DFT results

TaNbZn4Tl2 (space group P4/mmm), 2 + 2 superlattice by GGA-PBEsol -> density of states within about 0.4 eV of the Fermi level 0.312 states/eV per atom
hexagonal AgIn2 (space group P63/mmc) by GGA-PBEsol -> volume 22 Å³ per atom; vs observed: AgIn2 (I4/mcm): volume = 22.17 Å³/atom (diffraction)
tetragonal Ta2Ti2WRu3 (space group P4mm), 2/2 SL by GGA-PBEsol -> transverse speed of sound in a polycrystal 2.668 km/s, elastic Debye temperature 359.9 K
hexagonal TiSe (space group P-6m2) by LDA -> density of states within about 0.4 eV of the Fermi level 0.439 states/eV per atom
ferroelectric LiTaO3 (space group R3c) by WC (remark: doubtful) -> hole mass (harmonic mean over directions) 1.880 m_e
trigonal Sc2CuAl3 (space group P3m1) by OFR2 -> density of states within about 0.4 eV of the Fermi level 0.530 states/eV per atom
trigonal CuNi (space group P-3m1), 4/4 SL by r²SCAN -> magnetic moment 0.3 μB per atom
triclinic ordered CuIn0.5Al0.5STe0.5Se0.5 (space group P1), 1/1 SL by SCAN (remark: doubtful: it includes the strain energy of another functional's geometry) -> formation energy -0.6 eV per atom
Pt2Rh2CuAl3 (space group Pmmm), 3 + 3 superlattice by GGA-PBEsol -> formation energy -0.8 eV per atom
Ba4Pt2AuZn (space group P-6m2) by r²SCAN -> lattice constant a 4.667 Å, lattice constant c 16.76 Å, density 6.314 g/cm³, mean distance to the nearest neighbour 3.025 Å, mean distance from Ba to its 6 nearest neighbours 3.357 Å
tetragonal RuIrNi4Al2C (space group P4mm), 1/1 SL by TPSS -> reflectance at 589 nm 57.04 %, refractive index at 589 nm 2.701, extinction coefficient at 589 nm 3.384, refractive index at 193 nm 2.135, extinction coefficient at 193 nm 1.919
NbWFe2Co8 (space group P-4m2), 1 + 1 superlattice by LDA -> density of states within about 0.4 eV of the Fermi level 1.395 states/eV per atom, spin polarisation near the Fermi level -45.13 %, largest spin moment on one atom 2.376 μB
Eu2HFCl2 (space group P-4m2), 1 + 1 superlattice by HSEsol -> magnetic moment 2.3 μB per atom
tetragonal Sc2AuTl (space group P4/mmm) by GGA-PBEsol -> formation energy -0.6 eV per atom
monoclinic AgCuGa2Se2Te2 (space group C2) by GGA-PBEsol -> formation energy -0.3 eV per atom
hexagonal Zr2PdAuGa2 (space group P-6m2), 1/1 SL by r²SCAN -> volume 18 Å³ per atom